First-principles data

| compound | space group | method | remark | result | experiment |
|---|---|---|---|---|---|
| filled skutterudite PrFe4P12 | - | optB88-vdW | - | length of lattice vector a 7.862 Å | a = 7.812 Å (single crystal, 300 K, synchrotron X-ray azimuthal scan) |
| α-germanium | - | r2SCAN+D4 | without LO-TO splitting | maximum zone-center phonon frequency (no LO-TO splitting) 300 cm⁻¹ | highest zone-centre phonon 300.7 cm⁻¹ (diamond, single crystal, 298 K, Raman scattering) |
| cubic perovskite strontium germanate | - | BLYP | - | formation energy -2.14 eV atom⁻¹ | - |
| half-Heusler LiCdP | - | optB88-vdW | - | mean atomic volume 19.0 Å3/atom | - |
| Li2In2GeS6 | Cc | DFT-PBEsol | - | calculated minimum direct band gap 1.92 eV | band gap 3.45 eV |
| rubidium cobalt fluoride | Pm-3m | DFT-PBEsol | - | high-frequency dielectric constant ε∞ 3.43 | electronic permittivity 2.18 (infrared reflectivity fit) |
| beta-manganese sulfide | - | PBE+U | in its own antiferromagnetic order | net magnetic moment μ 0.00 μ_B/atom | - |
| TlAsS2 | P2_1/c | DFT-r2SCAN | - | length of lattice vector a 6.209 Å; lattice constant b 11.498 Å; c 12.592 Å; angle between the a and c axes 104.79 ° | - |
| åkermanite (dicalcium magnesium disilicate) | - | DFT-HSE06 | - | calculated minimum direct band gap 6.75 eV | - |
| ZrSeS | P3m1 | r2SCAN+rVV10 | - | atomization energy per atom 5.60 eV atom⁻¹ | - |
| iron orthosilicate | Pnma | DFT (LDA) | - | length of lattice vector a 9.743 Å; lattice constant b 5.700 Å; c 4.970 Å | a = 10.448, b = 6.076, c = 4.814 Å (77 K, diffraction, on the paper's own axes) |
| bismuth zinc oxyborate | Pba2 | HSEsol | - | εs 19.2 | static permittivity 36.8 (orthorhombic, single crystal, 298 K, component eps11, constant stress) |